Computed values

At the PBEsol level, Li2AgIn (F-43m) shows a computed band gap Eg of 0.0 eV. According to PET-OMAD-S (machine-learned potential), NiAs-type PtSn (P63/mmc) (at 2 GPa) has a VRH shear modulus G of 47.23 GPa, a Young's modulus (Voigt–Reuss–Hill average) of 127.8 GPa, a stiffness matrix element C11 of 183.6 GPa, a stiffness matrix element C12 of 130.6 GPa, a stiffness matrix element C13 of 98.35 GPa and a stiffness matrix element C33 of 292.3 GPa. In the lab, GeTe (R3m) at ambient pressure shows an optical gap of 0.5 eV. At the r2SCAN level, rhombohedral germanium monotelluride (at 2 GPa) shows a computed band gap Eg of 0.4 eV. As measured, NbO (Pm-3m) at ambient pressure has a volume of 12.44 Å³/atom (diffraction). According to rev-vdW-DF2, cubic niobium monoxide (Pm-3m) (at 6 GPa) has a volume per atom of 12 Å^3/atom. According to WC, AlB2-type niobium diboride (P6/mmm) (+1% uniaxial strain along [0001]) has an electronic density of states near the Fermi level (within about 0.2 eV) of 0.342 states/eV per atom, a ⟨vF⟩ of 8.253 10⁵ m/s, an energy difference ΔE with respect to the unstrained lattice of 1.029 meV per atom and an applied uniaxial stress (σ > 0 for tension) of 3.669 GPa. When BP (zincblende, F-43m) is measured, the electron mass is 0.67 m_e (300 K). At the AM05 level, wurtzite BP (P63mc) shows an average electron effective mass of 0.34 m_0. Measurements on LiTiS2 (P-3m1) find a = 3.459, c = 6.188 Å (hexagonal layered, powder). According to PBEsol, O1-lithium titanium disulfide has a lattice parameter a of 3.383 angstrom, a unit-cell edge length c of 6.155 angstrom, a density ρ of 3.236 g/cm3 and an average nearest-neighbour interatomic distance of 2.465 angstrom. At the PET-MAD-S 1.6 (machine-learned potential) level, Heusler LiPd2Ge (Fm-3m) shows a volume per atom of 14 Å^3/atom. At the MACE-MPA-0 (machine-learned potential) level, trigonal AlB2N2P (P3m1) shows a B0 of 207 GPa. At the PBE+D3 level, antifluorite rubidium selenide (remark: doubtful) shows a hole effective mass (harmonic mean over directions) of 2.380 m_0. In the lab, SnSSe (alloy, P-3m1) shows a band gap of 1.59 eV (nanostructure, diffuse reflectance). According to GW (G0W0@PBE), Janus SnSSe has a computed band gap Eg of 1.3 eV. According to PBEsol, rhombohedral rhenium diboride (R-3m) (remark: doubtful) has a unit-cell edge length c of 20.93 angstrom.